Simulation summary

| formula | space group | system | method | remark | result | measured |
|---|---|---|---|---|---|---|
| tetragonal cadmium zinc lead selenide CdZnPbSe4 | I-4, tetragonal | - | r²SCAN | - | electron effective mass 0.10 electron masses | - |
| monoclinic indium gallium aluminum telluride InGaAlTe3 | Cm, monoclinic | +0.8% biaxial strain in the (001) plane | r2SCAN+D4 | - | calculated smallest direct gap 1.535 eV | - |
| Ca2Pd4As3Sb | P-4m2 | - | HSE12s | - | density of states within about 0.2 eV of the Fermi level 0.421 states/eV per atom | - |
| tetragonal Ta2NbMo3 intermetallic | I4/mmm, tetragonal | I4/mmm order with 67% unlike pairs | r²SCAN | - | formation energy -0.18 eV per atom | - |
| orthorhombic Fe5Ni7 intermetallic | Cmmm, orthorhombic | - | GGA-PBEsol | without LO-TO splitting | highest zone-center phonon 301 cm⁻¹ | - |
| NiGe | P213 | - | LDA | - | formation energy -0.23 eV per atom | - |
| MgPbSSe | R3m | - | GGA-PBEsol | - | hole mass (harmonic mean over directions) 0.285 m_e; shear modulus (Hill average) 32.61 GPa; Young's modulus (Hill average) 83.46 GPa; elastic constant C11 99.71 GPa; elastic constant C12 39.81 GPa | - |
| orthorhombic MnRhNiAl intermetallic | Pmmm, orthorhombic | - | GGA-PBEsol | - | formation energy -0.47 eV per atom | - |
| cubic cesium nickel fluoride CsNiF3 | Pm-3m, cubic | - | SevenNet-0 (machine-learned potential) | - | volume 15.3 Å³ per atom | CsNiF3 (P63/mmc): volume = 17.60 Å³/atom (diffraction) |
| tetragonal barium iron lead fluoride Ba2FePbF6 | P4/mmm, tetragonal | - | HSE | - | largest spin moment on one atom 3.456 μB | - |
| triclinic Rb2AuI3Br2 | P-1, triclinic | - | r²SCAN | - | density 4.556 g/cm³; mean distance to the nearest neighbour 2.927 Å; lattice constant a 6.947 Å; lattice constant b 7.379 Å; lattice constant c 7.785 Å; mean distance from the Rb site to its 8 nearest neighbours 3.728 Å | - |
| Sc2CdGa2 | P4/mbm | - | HSE | doubtful: it relaxed to a cell whose proportions differ from the given one's by over 8% | volume 19.8 Å³ per atom | - |